Simulation summary

Pd3Ag (space group I4/mmm), (100) surface, 3.9 Å film by DFT (r2SCAN) → surface energy 1.53 J/m²
SnGeSeTe (space group #160), iodine-for-selenium substitution (ISe), doped with 14.3% iodine by DFT-PBEsol → theoretical widest gap near the Fermi level 0.294 eV, theoretical gap between filled and empty levels 0.000 eV
SnGeSiN4 (space group Pm), neutral N vacancy (site 3 of 8), 28-atom cell by DFT-PBE → mean outward shift of the defect site's first shell of neighbours 0.021 Å, largest shift of a host atom 0.065 Å
Ag<sub>2</sub>Cr<sub>3</sub>SeS<sub>5</sub>Te (space group #143) by DFT-PBEsol → density of states within about 0.4 eV of the Fermi level 0.445 states/eV per atom, spin polarisation near the Fermi level 70.97 %, largest spin moment on one atom 0.695 μB
R8 Si(11-20) surface, d<sub>slab</sub> = 11.8 Å, hydrogen termination by DFT-PBE → distance between the film's outermost nuclei other than H 11.45 Å, shortest distance between two atoms other than H 2.321 Å
BiSbTe3, neutral Bi-on-Te antisite (next to 1 Bi and 2 Sb) in a sheet, 20-atom cell, from the pure elements by DFT-PBEsol (remark: doubtful: it includes the strain energy of another functional's geometry) → formation energy 0.96 eV
In<sub>2</sub>AlNP<sub>2</sub>(11-20) surface (space group #156), 3.8-Å-thick slab by DFT (r2SCAN) → ionization potential 5.77 eV
TiHfCN (space group #119), neutral nitrogen vacancy defect (VN) (next to 4 Hf and 2 Ti), 32-site supercell by DFT (r2SCAN) → density of states within about 0.4 eV of the Fermi level 0.291 states/eV per atom
AlB2-type MnB<sub>2</sub> (space group #191), neutral manganese vacancy defect (VMn), 24-site supercell by AM05 → density of states within about 0.4 eV of the Fermi level 0.336 states/eV per atom, spin polarisation near the Fermi level 18.32 %, net spin moment of the cell 3.721 μB, largest spin moment on one atom 2.232 μB
β-Si<sub>3</sub>N<sub>4</sub> (space group #176) by hybrid DFT (HSE06) → theoretical band gap 5.75 eV [expt.: Si3N4 (amorphous): band gap = 5.0 eV (stoichiometric)]
zinc-blende NbN (space group F-43m), (110) surface, 16.8 Å film by PET-OMat-S (machine-learned potential) → surface energy 0.30 J/m²
PtTe<sub>2</sub>, nanosheet by PW91 → ionization potential 4.75 eV
Cu3ZnPd2 (space group P-3m1) by PET-MAD-S 1.6 (machine-learned potential) → volume 13.0 Å³ per atom
Mg<sub>2</sub>Zn(001) surface (space group #12), 14.2-Å-thick slab by DFT-PBEsol → work function 3.53 eV
MoWPt<sub>3</sub>Au<sub>3</sub> (space group #107) by DFT (r2SCAN) (remark: doubtful: it includes the strain energy of another functional's geometry) → energy of mixing from Mo2Pt3Au3 and W2Pt3Au3 in the P4mm structure -1.556 meV/atom
ordered MoS<sub>1.5</sub>Te<sub>0.5</sub> (space group #11), nanosheet, 1 layer thick by DFT (LDA) (remark: doubtful) → electron affinity 3.70 eV
24H-CdI<sub>2</sub> (space group #156), nanosheet, 4L by r²SCAN+D3(BJ) → ionization potential 6.60 eV
NiCu<sub>3</sub> (space group #47) by DFT-PBE → formation energy 0.01 eV per atom
3R-MoSe<sub>2</sub> (space group #160), arsenic-for-selenium substitution (AsSe) (site 1 of 2), biaxial ε<sub>∥</sub> = -0.75% on (0001), doping level 1/24 by PBE+D3(BJ) → substitution energy 1.39 eV
CoPtGeSi(100) surface (space group #31), 3.5-Å-thick slab by PET-OMat-S (machine-learned potential) → surface energy 1.17 J/m²
Ga<sub>2</sub>AlN<sub>3</sub> (space group #186), neutral gallium vacancy defect (VGa) (site 2 of 2), 48-site supercell by HSE06+D3(BJ) (remark: doubtful) → theoretical widest gap near the Fermi level 1.188 eV [expt.: Ga2AlN3 (alloy, P63mc): band gap = 4.09 eV (film, photoluminescence peak)]
CdCuO<sub>2</sub> (space group #156) by DFT-PBEsol → lattice constant a 3.334 Å, lattice constant c 11.19 Å
Mg<sub>6</sub>SiSn<sub>2</sub> (space group #71) by DFT-PBE (remark: doubtful) → shear modulus (Hill average) 31.81 GPa, Young's modulus (Hill average) 77.19 GPa, Poisson's ratio (Hill average) 0.213, longitudinal speed of sound in a polycrystal 5.319 km/s, transverse speed of sound in a polycrystal 3.212 km/s, elastic Debye temperature 363.4 K
PtSnS (space group #198) by MACE-MPA-0+D3(BJ) (machine-learned potential) → volume 19.4 Å³ per atom
NbMoAs<sub>2</sub> (space group #164), tin-for-arsenic substitution (SnAs) (site 2 of 2), site fraction 1/16 by DFT-PBE (remark: doubtful: it includes the strain energy of another functional's geometry) → substitution energy 1.57 eV
ordered Hf<sub>0.5</sub>Ti<sub>0.5</sub>Te<sub>5</sub> (space group #38), nanosheet, 1 layer thick by DFT-PBE (remark: doubtful: it includes the strain energy of another functional's geometry) → formation energy -0.45 eV per atom
chalcopyrite AgInSe<sub>2</sub>(110) surface, 8.6-Å-thick slab by PBE+D3 → theoretical smallest direct gap 1.231 eV [expt.: bulk AgInSe2 (chalcopyrite, I-42d): band gap = 1.24 eV (direct)]
ordered GaTe<sub>0.5</sub>Se<sub>0.5</sub> (space group #156) by HSE06@PBE → theoretical smallest direct gap 0.936 eV [expt.: GaTe0.5Se0.5 (alloy, monoclinic, C2/m): band gap = 1.8 eV (nanostructure, photoluminescence)]
NbSiC<sub>2</sub> (space group #6) by SCAN → density of states within about 0.4 eV of the Fermi level 0.284 states/eV per atom
hexagonal La2O3 (space group P-3m1), (0001) surface, 18.1 Å film by HSE06@PBE → theoretical smallest direct gap 5.883 eV [expt.: La2O3 (C-form, Ia-3): optical gap = 5.6 eV (film, onset of strong absorption, UV absorption edge)]
CrMo<sub>3</sub>C<sub>2</sub>N<sub>2</sub>(11-20) surface (space group #187), 5.6-Å-thick slab by DFT-PBE (remark: doubtful) → density of states within about 0.2 eV of the Fermi level 0.785 states/eV per atom
ordered Sn<sub>0.5</sub>Ge<sub>0.25</sub>Si<sub>0.25</sub> (space group #156) by PBE+D3 (remark: doubtful: it includes the strain energy of another functional's geometry) → formation energy 0.14 eV per atom